| formula | symmetry | system | method | remark | result | lab value |
|---|---|---|---|---|---|---|
| Y2NiN2 | I4/mmm | - | AM05 | - | calculated energy band gap 0.00 eV | - |
| Fe2Al | P-3m1 | - | GGA-PBEsol | - | magnetization M 1.38 μB/atom | - |
| ScPd4InGa2 | P4/mmm | - | MACE-MPA-0 (machine-learned potential) | - | elastic tensor component C44 29.27 GPa; Poisson's ratio (Voigt–Reuss–Hill average) 0.429; isotropic aggregate VP 4.017 km s⁻¹; transverse acoustic velocity vT in polycrystalline form 1.416 km s⁻¹; Debye temperature from elastic constants 188.3 K | - |
| RaTe3 | P-421m | - | GGA-PBEsol | doubtful | relative permittivity εr (electronic contribution, averaged over directions) 16.82; directionally averaged long-wavelength refractive index 4.102 | - |
| TiPtAg | I4mm | - | PET-OMat-S (machine-learned potential) | - | lowest q = 0 optical phonon frequency ν_opt (minus sign if imaginary) 118.1 1/cm | - |
| SO3 | P21/c | biaxially strained by +1.5% in the (001) plane | SevenNet-l3i5+D3(BJ) (machine-learned potential) | - | cell volume per atom 13.9 Å^3/atom | unstrained SO3 (P21/c): volume = 13.78 Å³/atom (diffraction) |
| V6B3C | Amm2 | on the lattice of Mo6B3C | MACE-MPA-0 (machine-learned potential) | without LO-TO splitting | highest-frequency Γ mode without LO–TO splitting 563 1/cm | - |
| γ-Ge3N4 | Fd-3m | +3% uniaxial strain along [111] | PET-OMat-S (machine-learned potential) | - | E(ε) − E(0) 13.18 meV atom⁻¹; stress along the uniaxial loading direction (positive for tension) 13.51 GPa | - |